vdW-DF2 predicts that AlB2-type CrB2 (space group P6/mmm) (+0.75% biaxial strain in the (11-20) plane) has a calculated E$_{gap}$ of 0.00 eV. As measured, unstrained CrB2 (P6/mmm) has a band gap of 0 eV (a metal, no gap).

HSE06 hybrid DFT gives MgAg$_{2}$SnS$_{4}$ (space group P$\bar{4}$2m, tetragonal) a calculated E$_{gap}$ of 1.66 eV.

DD-r2SCANH gives AgScGeS$_{4}$ (space group I$\bar{4}$, tetragonal) a calculated E$_{gap}$ of 3.20 eV.

sX-LDA predicts that SbRh$_{3}$ (space group Pm$\bar{3}$m, cubic) has a calculated E$_{gap}$ of 0.00 eV.

DD-r2SCANH predicts that InAl$_{4}$As$_{4}$Sb (space group Imm2, orthorhombic) has a calculated E$_{gap}$ of 1.82 eV.

DD-RSH-CAM gives In$_{2}$Ga$_{2}$S$_{2}$TeSe (space group Pm, monoclinic) a calculated E$_{gap}$ of 1.72 eV.

r2SCAN0 predicts that Al3P2Bi (space group P-4m2) has a calculated E$_{gap}$ of 1.53 eV.

r2SCAN meta-GGA gives SrCaTi2F10 (space group C2) a calculated E$_{gap}$ of 0.94 eV.

DFT (PBEsol) gives ruthenium monoaluminide (space group P4mm, tetragonal) a calculated E$_{gap}$ of 0.00 eV. Experimentally, RuAl (Pm-3m) has a band gap of 0 eV (metallic, no gap).

HSE06 hybrid DFT gives AgCuGa$_{2}$O$_{4}$ (space group P$\bar{6}$m2, hexagonal) (-2.4% biaxial strain in the (0001) plane) a calculated E$_{gap}$ of 1.74 eV.

mBJ gives Mg$_{5}$ZnO$_{6}$ (space group R32, rhombohedral) a calculated E$_{gap}$ of 4.80 eV.

DD-RSH-CAM predicts that Cu$_{2}$InGaS$_{4}$ (space group I$\bar{4}$, tetragonal) (+1.5% uniaxial strain along [110], other dimensions held) has a calculated E$_{gap}$ of 2.19 eV.

HSE06 hybrid DFT gives ScAl2N3 (space group I-4m2) (-1.5% uniaxial strain along [100]) a calculated E$_{gap}$ of 3.56 eV.

DFT (PBEsol) gives SnZrSiGeO$_{7}$ (space group P1, triclinic) a calculated E$_{gap}$ of 2.96 eV.

BEEF-vdW gives Ti3Ir2NiAl3 (space group P-62m) (+3% biaxial strain in the (0001) plane) a calculated E$_{gap}$ of 0.00 eV.

DFT-LDA predicts that Mg$_{4}$S$_{2}$SeTe (space group Cm, monoclinic) has a calculated E$_{gap}$ of 1.75 eV.